{"compound": "Al2PSb", "space_group": "R3m", "method": "GW (G₀W₀@PBEsol)", "computed band gap [eV]": 1.1}
{"compound": "cesium bromide (CsBr)", "space_group": "Fm-3m", "system": "keeping the CsCl lattice", "method": "LAK", "remark": "doubtful", "average electron effective mass [m_e]": 0.54}
{"compound": "Ga6NP5", "space_group": "C222", "method": "SevenNet-0 (machine-learned potential)", "incompressibility [GPa]": 72}
{"compound": "tantalum oxide (Ta2O5)", "space_group": "Cmmm", "system": "under biaxial strain of -2% in the (100) plane", "method": "PBEsol", "elastic strain energy [meV per atom]": 17.94, "half-trace of the in-plane stress tensor (compression negative) [GPa]": -10.25}
{"compound": "zirconium hafnium oxide (ZrHfO4)", "space_group": "I-4m2", "system": "+3% equibiaxial strain in (001), other strain components zero", "method": "r2SCAN", "average electron effective mass [m_e]": 0.70}
{"compound": "Hf3Se4Te2", "space_group": "P-3m1", "system": "keeping the Pt3Se4Te2 lattice", "method": "rev-vdW-DF2", "remark": "doubtful", "D(E) averaged from about 0.2 eV below to about 0.2 eV above E_F [states/eV per atom]": 0.204}
{"compound": "titanium tungsten nitride (TiWN2)", "space_group": "R-3m", "system": "under 3 GPa pressure", "method": "PBEsol", "unit-cell edge length a [angstrom]": 2.970, "unit-cell edge length c [angstrom]": 14.97, "density ρ [g/cm3]": 11.31, "average nearest-neighbour interatomic distance [angstrom]": 2.104, "minimum distance from Ti to its nearest neighbors [angstrom]": 2.086, "longest center-to-vertex distance in the Ti coordination polyhedron [angstrom]": 2.086}
{"compound": "Y2GeSiO7", "space_group": "Cm", "system": "+2% biaxial strain in the (001) plane", "method": "HSE06@PBE", "computed smallest valence-to-conduction band gap at the same k-point [eV]": 6.159}
{"compound": "barium strontium titanium oxide (BaSrTi2O6)", "space_group": "Pm", "method": "PBE", "E_f [eV per atom]": -3.1}
{"compound": "Ti3Cu2Al2", "space_group": "I4mm", "method": "MACE-MPA-0 (machine-learned potential)", "isotropic shear modulus μ (Hill approximation) [GPa]": 60.49, "Young's modulus (Voigt–Reuss–Hill average) [GPa]": 157.1, "elastic stiffness c11 [GPa]": 181.7, "elastic stiffness c12 [GPa]": 87.69, "elastic stiffness c13 [GPa]": 110.2, "elastic stiffness c33 [GPa]": 192.8}
{"compound": "Pb3ZrTi2O9", "space_group": "Cmmm", "method": "PBE", "remark": "doubtful: it includes the strain energy of another functional's geometry", "E_f [eV per atom]": -2.3}
{"compound": "Cd2ZnS2Se", "space_group": "I-4m2", "system": "under biaxial strain of -0.5% in the (001) plane", "method": "LDA", "volume [Å³/atom]": 23}
{"compound": "platinum nickel telluride (PtNiTe2)", "space_group": "R3m", "method": "AM05", "D(E) averaged from about 0.2 eV below to about 0.2 eV above E_F [states/eV per atom]": 0.503, "average v_F [10⁵ m/s]": 6.954}
{"compound": "Mo2SSe3", "system": "two-dimensional (2D) nanosheet, biaxial in-plane strain ε = -0.8%", "method": "GFN1-xTB (tight binding)", "elastic strain energy [meV per atom]": 1.263, "average in-plane stress σ_2D (+ tensile, − compressive) [N/m]": -0.799}
{"compound": "tantalum hafnium carbide (TaHfC)", "space_group": "P3m1", "method": "optB88-vdW", "remark": "doubtful: it includes the strain energy of another functional's geometry", "E_f [eV per atom]": -0.7}
{"compound": "Nb-Fe-Bi compound NbFeBi", "space_group": "F-43m", "system": "keeping the NbFeSb lattice", "method": "PET-OMat-S (machine-learned potential)", "isotropic shear modulus μ (Hill approximation) [GPa]": 76.35, "Young's modulus (Voigt–Reuss–Hill average) [GPa]": 203.2, "elastic stiffness c11 [GPa]": 362.3, "elastic stiffness c12 [GPa]": 118.7, "elastic stiffness c44 [GPa]": 55.35, "Voigt-Reuss-Hill Poisson ratio ν_VRH": 0.331}
{"compound": "iron nickel boride (Fe3NiB4)", "space_group": "Imm2", "system": "uniaxial strain ∥ [001]: -3%, transverse dimensions constant", "method": "MACE-MPA-0 (machine-learned potential)", "elastic strain energy [meV per atom]": 10.57, "uniaxial stress (tension positive) [GPa]": -14.93}
{"compound": "ScAuNAs", "space_group": "R3m", "system": "under 3 GPa pressure", "method": "LDA", "volume [Å³/atom]": 18}
{"compound": "Fe-Pt-Ni compound Fe2PtNi", "space_group": "C2/m", "method": "MACE-MPA-0 (machine-learned potential)", "volume [Å³/atom]": 13}
{"compound": "WMoS2Se2", "space_group": "P3m1", "system": "+4.5% biaxial strain in the (0001) plane", "method": "rev-vdW-DF2", "elastic strain energy [meV per atom]": 56.73, "half-trace of the in-plane stress tensor (compression negative) [GPa]": 9.733}
{"compound": "Li2O", "space_group": "Pn-3m", "method": "vdW-DF-C09", "volume [Å³/atom]": 12, "measured": "Li2O (Fm-3m): volume 8.22 Å³/atom (diffraction)"}
{"compound": "cubic perovskite LaAlO3", "system": "uniaxial strain ε = -3% along [001]", "method": "MS2", "elastic strain energy [meV per atom]": 9.851, "uniaxial stress (tension positive) [GPa]": -9.804}
{"compound": "SnSi5", "space_group": "P3m1", "method": "LDA", "volume [Å³/atom]": 22}
{"compound": "Ag-Zn compound AgZn", "space_group": "P4/mmm", "method": "LDA", "D(E) averaged from about 0.2 eV below to about 0.2 eV above E_F [states/eV per atom]": 0.234, "average v_F [10⁵ m/s]": 14.70, "isotropic shear modulus μ (Hill approximation) [GPa]": 24.38, "Young's modulus (Voigt–Reuss–Hill average) [GPa]": 68.92, "elastic stiffness c11 [GPa]": 134.7, "elastic stiffness c12 [GPa]": 132.9}